Calculated properties

crystal	symmetry	system	method	remark	result	measured
FePtF6	P-31c	no spin	rev-vdW-DF2	doubtful: it includes the strain energy of another functional's geometry	energy relative to the ferromagnetic start 889.6 meV per Fe atom	-
Pb4SnTe5	Imm2	on the lattice of Cd4SnTe5	r2SCAN meta-GGA	-	calculated band gap 0.41 eV	Pb0.8Sn0.2Te (alloy, Fm-3m): band gap 0.21 eV (300 K, p-type, electrolyte contact, near-surface region, capacitance-voltage extrapolation)
Nb2Hf3C3N2	I4/mmm	-	N12	-	volume 11.2 Å³/atom	-
Ni4PdCo3	C2/m	external pressure of 2.5 GPa	PBEsol+DMFT	-	largest lasting moment of a d shell in the paramagnet 1.248 μB; largest instantaneous moment of a d shell 1.745 μB; mass enhancement of the quasiparticles 2.662	-
Mn2BaNP	Cmcm	-	r2SCAN meta-GGA	not the ground state; doubtful: it relaxed to a cell whose proportions differ from the given one's by over 8%	formation energy -0.64 eV/atom	-
CdGe2O2Cl2	C2/m	at the lattice parameters of CdSn2O2Cl2	HSE06 hybrid DFT	-	calculated band gap 3.47 eV	-
ordered Mg0.5Zn0.5Ga2O4	Amm2	-	r2SCAN meta-GGA	-	formation energy -2.10 eV/atom	-
PuCaO4	R-3m	-	WC	-	net magnetic moment 0.33 μB/atom	-
PtPdZr2Ge2	Pmc2_1	-	DFT (PBEsol)	-	density 10.40 g/cm³; mean distance to the nearest neighbour 2.602 Å; lattice constant a 3.949 Å; lattice constant b 7.671 Å; lattice constant c 6.634 Å; mean distance from the Zr site to its 15 nearest neighbours 3.083 Å	-
BiZn2CdSb	P-3m1	ε_biax = -1.5% in the (0001) plane, all other strains zero	r2SCAN meta-GGA	-	calculated band gap 0.00 eV	-
C6H10Cl4N4Pt	P-1	external pressure of 1 GPa	r2SCAN+D3(BJ)	-	volume 11.6 Å³/atom	C6H10Cl4N4Pt (P-1) at ambient pressure: volume 12.15 Å³/atom (293 K, diffraction)
Sc6S2Se2Te5	C2/m	-	HSE06+D3	-	calculated band gap 1.24 eV	-
ordered HgS0.5Te0.5	I-42d	-	HSE06 hybrid DFT	-	volume 30.4 Å³/atom	-
AlHgCsCl6	P312	-	HSE06 hybrid DFT	-	calculated smallest direct gap 4.179 eV; shear modulus (Hill average) 5.35 GPa; Young's modulus (Hill average) 14.55 GPa; elastic constant C11 32.60 GPa; elastic constant C12 21.19 GPa; elastic constant C13 9.99 GPa	-
ordered Ta0.25Nb0.75P2	P1	(001) in-plane biaxial strain of +1.2%	r2SCAN meta-GGA	-	longest distance from Nb to its first shell of neighbours 3.333 Å; strain normal to the (001) plane -0.760 %	-
double perovskite La2MgGeO6	-	(0001) in-plane biaxial strain of -2%	DFT (PBEsol)	-	mean electron effective mass 1.38 m_e	-
RhNiCo2W2	C2	(001) in-plane biaxial strain of -1.6%	PET-OMAD-S (machine-learned potential)	-	volume 12.3 Å³/atom	-
Co5V4Sb5	I-4	(100) in-plane biaxial strain of -1%	DFT (PBEsol)	doubtful	hole mass (harmonic mean over directions) 1.658 m_e	-
UNa2F8	I4/mmm	(001) in-plane biaxial strain of +3.6%	TASK	-	calculated band gap 3.78 eV	-
RhNi3Al4	P4/mmm	-	DFT (PBEsol)	without LO-TO splitting	highest zone-center phonon frequency 401 cm-1	-
ordered Ga0.375Al0.625P0.875As0.125	R3m	(0001) in-plane biaxial strain of +1.5%	GFN1-xTB (tight binding)	-	volume 22.3 Å³/atom	-
KSnAs	P63mc	-	SCAN	-	calculated smallest direct gap 0.585 eV	-
Au5Ag5Pt2	Pmmm	[010] axis strained by +2%, remaining dimensions unchanged	MACE-MPA-0 (machine-learned potential)	-	energy relative to the unstrained cell 3.059 meV/atom; uniaxial stress, positive in tension 2.738 GPa	-
C4H10F4PbS2	P2_1/c	-	SCAN0	-	calculated band gap 4.74 eV	-